trigonal MgCdZn<sub>4</sub>Te<sub>6</sub> (P3m1) by WC => calculated smallest direct gap 0.845 eV
tetragonal KCaAs (P4/nmm) by GW (G0W0 from PBEsol) => calculated smallest direct gap 2.335 eV
rhombohedral cadmium carbodiimide (R-3m), (11-20) plane strained biaxially by -0.8% by DD-RSH-CAM => calculated smallest direct gap 4.434 eV
rhombohedral magnesium telluride (R3m) by B1WC => calculated smallest direct gap 3.248 eV; vs lab value: MgTe (F-43m): band gap 3.5 eV (quoted in the Experimental column of Table 1)
monoclinic Rb<sub>4</sub>H<sub>2</sub>ClBr (P2/m), P = 6 GPa by MN15 => calculated smallest direct gap 5.714 eV
rhombohedral CaYPS (R3m) by DFT-PBEsol => calculated smallest direct gap 1.034 eV
alpha-SnSe (Pnma), +1.6% uniaxial strain along [100] by rVV10 => calculated smallest direct gap 0.775 eV; vs lab value: unstrained SnSe (orthorhombic layered Pmcn, Pnma): smallest direct gap 1.05 eV (300 K, polarised white-light reflection/transmission)
orthorhombic YNaSSe (Cmm2), in the YAgSSe lattice by GW (G0W0 from PBEsol) => calculated smallest direct gap 3.193 eV
trigonal NaGaSe<sub>2</sub> (P-3m1), in the NaAlSe<sub>2</sub> lattice by DFT-HSE06 => calculated smallest direct gap 2.130 eV
rhombohedral potassium lanthanum sulfide (R-3m), +3% strain along the [1-100] axis, no transverse cell relaxation by DFT-HSE06 => calculated smallest direct gap 3.859 eV, energy relative to the unstrained cell 6.758 meV/atom, uniaxial stress, positive in tension 2.418 GPa
Al2TeSe4 (I4/m), at 1 GPa by DFT-HSE06 => calculated smallest direct gap 2.610 eV
Cu2O (Pn-3m), at 8 GPa by vdW-DF-cx => calculated smallest direct gap 0.647 eV; vs lab value: Cu2O (cuprite, Pn-3m) at ambient pressure: band gap 2.17 eV